Computed values

Crystal  Symmetry  System  lab value  Theory  Remark  net spin moment [Bohr magnetons per atom]
trigonal Cr2Si  P-3m1, No. 164  -  -  r2SCAN meta-GGA  doubtful  0.66
tetragonal Ag2VGeO5  P4/nmm, No. 129  -  -  PBE+U  -  0.11
rhombohedral La2FeAlO6  R-3, No. 148  -  -  HSEsol  doubtful: the run may have ended in a false, metastable or unconverged electronic or spin state  0.10
LuFeO3  P63cm  -1.6% uniaxial strain along [0001]  unstrained LuFeO3 (orthoferrite, Pnma): saturation moment per atom = 0.0108 μB (in a saturating field, weak ferromagnetic moment of canted antiferromagnet)  DFT (PBE)  -  0.82
tetragonal ZrVN2  P4/mmm, No. 123  -  -  r2SCAN meta-GGA  -  0.54
tetragonal EuPd2Ge2  P4/nmm, No. 129  -1.5% biaxial strain in the (110) plane  -  DFT (PBE)  -  1.38
Co3Ru  P-6m2  -  -  DFT-LDA  -  0.92
MnP-type FeAs  Pnma, No. 62  +0.75% biaxial strain in the (100) plane  -  DFT (PBEsol)  -  0.00
tetragonal PdFe  P4/mmm, No. 123  on the lattice of NiFe  unstrained PdFe (alloy, Fm-3m): saturation moment per atom = 1.685 μB (magnetic induction)  r2SCAN meta-GGA  -  1.57
Co3AlB6O15  R3  -  -  r2SCAN meta-GGA  -  0.00
monoclinic Fe4CoPt2Ni  Cm, No. 8  -2.25% biaxial strain in the (001) plane, other dimensions held  -  DFT (PBEsol)  -  1.63
orthorhombic VWO5  Pmn21, No. 31  +2.4% biaxial strain in the (001) plane  -  WC  -  0.14
tetragonal Mn2As  P4/nmm, No. 129  +1.2% uniaxial strain along [110]  -  DFT-LDA  -  1.67
rhombohedral Bi2FeInO6  R3, No. 146  -  -  DFT (PBE)  -  0.50
tetragonal FeCo2Ni  P4mm, No. 99  -  -  r2SCAN meta-GGA  -  1.78
monoclinic Ti2Cl3I3  Pm, No. 6  +2.25% uniaxial strain along [010], other dimensions held  -  PBE+D3(BJ)  -  0.00
Hf2MoSnS8  -  two-dimensional crystal  -  DFT-LDA  -  0.00
triphylite (LiFePO4)  -  -  saturation moment per atom = 0.6286 μB (orthorhombic olivine, single crystal, in a saturating field, 5 K, pulsed-field magnetization)  PBE0  not the ground state  0.57
orthorhombic IrCo2NiAl4  Pmm2, No. 25  -  -  DFT-LDA  -  0.00
orthorhombic Sr2Mn2O5  Pbam, No. 55  +1.5% biaxial strain in the (010) plane, other dimensions held  -  r2SCAN meta-GGA  not the ground state  0.89
monoclinic Mg17CoAl11  Cm, No. 8  -  -  DFT (PBE)  -  0.00
tetragonal WCrCN  I-4m2, No. 119  at 2 GPa  -  DFT-LDA  -  0.38
tetragonal GdIr4Ge2  P42/mnm, No. 136  -  -  PBE+U  -  1.00
hexagonal Lu3Ni11C4  P6/mmm, No. 191  -  -  DFT (PBE)  -  0.00
orthorhombic PdNi6  Immm, No. 71  +1.6% biaxial strain in the (010) plane  -  revPBE  -  0.62
trigonal Ge2V2Te5  P-3m1, No. 164  -  -  rev-vdW-DF2  -  0.46
bixbyite-type V2O3  -  -  -  DFT (PBEsol)  -  0.80
hexagonal IrCo2Ni  P-6m2, No. 187  on the lattice of FeCo2Ni  -  WC  -  1.07
rhombohedral Cr2AlNbSe6  R3, No. 146  -  -  DFT (PBEsol)  -  0.40
CaNi5  P6/mmm  -  -  DFT-LDA  -  0.00
trigonal Ba2GeVS6  P-3m1, No. 164  -  -  r2SCAN meta-GGA  -  0.10
rhombohedral SrBiFeMnO6  R3, No. 146  -  -  DFT (PBE)  -  0.80